Simulation summary

Formula  Space group  System  Theory  Remark  Result  measured
Tl3SbS3  R3m  point defect Vac_Sb^×, relative to the pure elements, supercell of 28 atoms  DFT (PBE)  doubtful: it includes the strain energy of another functional's geometry  formation enthalpy 3.1 eV  -
KLiZnS2  I-4m2  (100) surface, 7.8 Å film  PBEsol+D3(BJ)  doubtful: it includes the strain energy of another functional's geometry  surface energy 0.8 J/m2  -
W2S3Se  Cm  atomically thin sheet, 1-layer  DFT (PBE)  doubtful  conduction band minimum below the vacuum level 3.9 eV  -
Hf2NbMoN4  P-6m2  -  DFT (LDA)  -  DOS within ~0.4 eV of EF 0.426 states/eV per atom  -
α-cadmium diphosphide  -  (010) facet, d_slab = 11.0 Å  DFT (PBE)  -  surface energy 0.7 J/m2  -
tetragonal molybdenum monoboride  -  -  DFT (LDA)  -  atomic volume 10 Å3/atom  volume = 10.23 Å³/atom (diffraction)
delafossite CuScO2  R-3m  neutral Sc vacancy, 28-atom cell, from the pure elements  SevenNet-0 (machine-learned potential)  -  formation enthalpy 9.0 eV  -
PtSi4  P4/nbm  -  DFT (PBE)  -  heat of formation -0.1 eV per atom  -